Calculated properties

Task: estimate the DFT (PBEsol) result for PdRuSi (P-62m).
Answer: volume 13.7 Å³ per atom

Q: What does PET-OMAD-S (machine-learned potential) give for Al10MoW (P312, no. 149) (uniaxial strain ∥ [11-20]: -1.5%)?
A: The volume is 15.0 Å³ per atom.

Q: What does DFT (PBEsol) give for Co3Fe (Pmm2, no. 25) (-1% (001) biaxial strain)?
A: The volume is 10.5 Å³ per atom.

Q: What does DFT (r2SCAN) give for CaSrO2 (R-3m, no. 166) (pressurized to 4 GPa)?
A: The volume is 14.9 Å³ per atom.

Q: What does revPBE+D3(BJ) give for AlGaN2 (P3m1, no. 156)?
A: The volume is 10.9 Å³ per atom.

Q: What does rSCAN give for tetragonal barium acetylide?
A: The volume is 23.3 Å³ per atom.

Task: estimate the DFT (PBEsol) result for Zr4Fe6AlSb (P-3m1) (spins alternating (0001) planes).
Answer: volume 14.9 Å³ per atom

Q: What does DFT (r2SCAN) give for stannite copper cadmium tin selenide (I-42m, no. 121) (pressurized to 2 GPa)?
A: The volume is 23.8 Å³ per atom.
Experiment gives Cu2CdSnSe4 (I-42m) at ambient pressure a volume of 24.26 Å³/atom (diffraction).

Q: What does DFT (PBEsol) give for CuAu-ordered GaInSb2?
A: The volume is 31.4 Å³ per atom.

Task: estimate the GFN1-xTB (tight binding) result for B3AlN2P2 (P3m1, no. 156).
Answer: volume 10.5 Å³ per atom

Q: What does DFT (PBE) give for Zn3MgS2Se2 (P3m1, no. 156) (uniaxial strain ∥ [0001]: -0.75%)?
A: The volume is 22.5 Å³ per atom.

Q: What does WC give for elpasolite Cs2LiYCl6 (Fm-3m)?
A: The volume is 27.2 Å³ per atom.
Experimentally, it has a volume of 28.82 Å³/atom (diffraction).

Task: estimate the DFT (LDA) result for Co7Ge2Si2 (P3m1).
Answer: volume 11.1 Å³ per atom

Q: What does DFT (r2SCAN) give for Al2Mg (P-3m1, no. 164)?
A: The volume is 17.9 Å³ per atom.

Task: estimate the DFT (LDA) result for MoSeO4 (P2/m, no. 10) (pressurized to 5 GPa).
Answer: volume 11.0 Å³ per atom

Q: What does MACE-MPA-0 (machine-learned potential) give for cubic perovskite BFO?
A: The volume is 12.3 Å³ per atom.
Measurements on BiFeO3 (R3c) find a volume of 12.46 Å³/atom (298 K, diffraction).

Task: estimate the PBE+D3(BJ) result for SnNbS3Se (P3m1, no. 156).
Answer: volume 21.3 Å³ per atom

Q: What does DFT (PBEsol) give for Pr2NiTiO6 (Fm-3m) (at 12 GPa)?
A: The volume is 10.6 Å³ per atom.

Q: What does DFT (PBE) give for AgFe (R-3m, no. 166)?
A: The volume is 15.1 Å³ per atom.

Q: What does Stillinger-Weber (force field) give for HgZnSSe (R3m) (-1.2% uniaxial strain along [0001])?
A: The volume is 23.7 Å³ per atom.

Task: estimate the DFT (PBE) result for Cd5Se2Te3 (C2/m, no. 12).
Answer: volume 26.8 Å³ per atom

Q: What does DFT (PBEsol) give for Si2CGe (Pm, no. 6) (pressurized to 3 GPa)?
A: The volume is 15.0 Å³ per atom.

Task: estimate the DFT (PBE) result for Ag2NaSbS4 (I-42m, no. 121) (pressurized to 2 GPa).
Answer: volume 24.8 Å³ per atom

Task: estimate the PBE+D3(BJ) result for MoNbSe2S2 (P-6m2, no. 187).
Answer: volume 19.1 Å³ per atom